First-principles data

At the r2SCAN level, the (110) surface of IrFe2 [C2/m, no. 12] (10.5 Å thick film) shows a work function of 4.34 eV.
According to HSE06, O_N (site 3 of 4) in Ti5HfN6 [P4/mmm, no. 123] (substituted fraction x = 1/24) (remark: doubtful: it includes the strain energy of another functional's geometry) has a substitution energy of -1.65 eV.
According to LDA, the (111) surface of GaMg3 [Pm-3m, no. 221] (5.0 Å thick film) has a work function of 4.10 eV.
According to TASK, the (100) surface of Ag8Sn3 [C2/m] (9.1 Å film) has a work function of 3.81 eV.
At the MACE-MPA-0 (machine-learned potential) level, Ni4LaGe2 [I4/mcm, no. 140] (remark: without LO-TO splitting) shows a highest zone-center phonon frequency of 253 cm⁻¹.
According to PBEsol, Al3CuPt4 [Fmmm, no. 69] (remark: doubtful: it relaxed to a cell whose proportions differ from the given one's by over 8%) has a volume of 13.9 Å³ per atom.
At the HSE06 level, Rh_Si in β-lutetium pyrosilicate (x_Rh = 25%) shows a calculated widest gap near the Fermi level of 2.523 eV, a calculated gap between filled and empty levels of 2.523 eV, a net spin moment of the cell of 1 μB and a largest spin moment on one atom of 0.514 μB. Experiment gives undoped Lu2Si2O7 (C2/m) an optical gap of 7.15 eV (10 K, exciton peak in synchrotron VUV luminescence excitation).
According to HSE12s, the (001) surface of SnNi8As2 [P-1, no. 2] (12.0 Å thick film) has a calculated band gap of 0.00 eV.
At the PET-OMat-S (machine-learned potential) level, GaV3O8 [Cm, no. 8] shows a shear modulus (Hill average) of 57.76 GPa, a Young's modulus (Hill average) of 153.4 GPa and a Poisson's ratio (Hill average) of 0.328.
At the PBEsol level, V_Pt (q = 0) (next to 3 Ge and 10 Pt) in Pt5Ge [C2/m, no. 12] (Pt-rich limit, 36-atom supercell) shows a formation energy of 0.69 eV.
According to TM, C_i (q = 0) in CrMnYSi2 [I-4m2, no. 119] (25 atoms per supercell) has a density of states within about 0.4 eV of the Fermi level of 0.579 states/eV per atom, a spin polarisation near the Fermi level of 4.40 %, a net spin moment of the cell of 5.199 μB and a largest spin moment on one atom of 2.922 μB.
At the r²SCAN+SOC level, the (10-10) surface of Al3RhNb2 [P63/mmc, no. 194] (13.5 Å thick film) shows a work function of 3.92 eV.
According to r2SCAN, Ti_Nb (site 2 of 4) in Nb7TaAs3P5 [C2, no. 5] (substituted fraction x = 1/14) has a lattice constant a of 10.67 Å, a lattice constant b of 11.58 Å, a lattice constant c of 4.782 Å, a mean distance from the doped site to its 6 nearest neighbours of 2.556 Å and a change in volume per atom of -0.083 %.
At the PBEsol level, the (10-10) surface of PtCo4Fe [P6/mmm, no. 191] (3.5 Å thick film) shows a density of states within about 0.2 eV of the Fermi level of 1.074 states/eV per atom, a spin polarisation near the Fermi level of -70.21 % and a largest spin moment on one atom of 2.782 μB.
At the HSE06 level, the (11-20) surface of MgCuP [P63mc] (5.9 Å film) (remark: doubtful: the cells may differ in a second way, such as a distortion that only some of them made, so their differences needn't come from the stated change) shows a calculated smallest direct gap of 2.082 eV.
According to optPBE-vdW, the (111) surface of Ni8N [Fm-3m, no. 225] (8.2 Å thick film) (remark: doubtful: it includes the strain energy of another functional's geometry) has a surface energy of 2.00 J/m².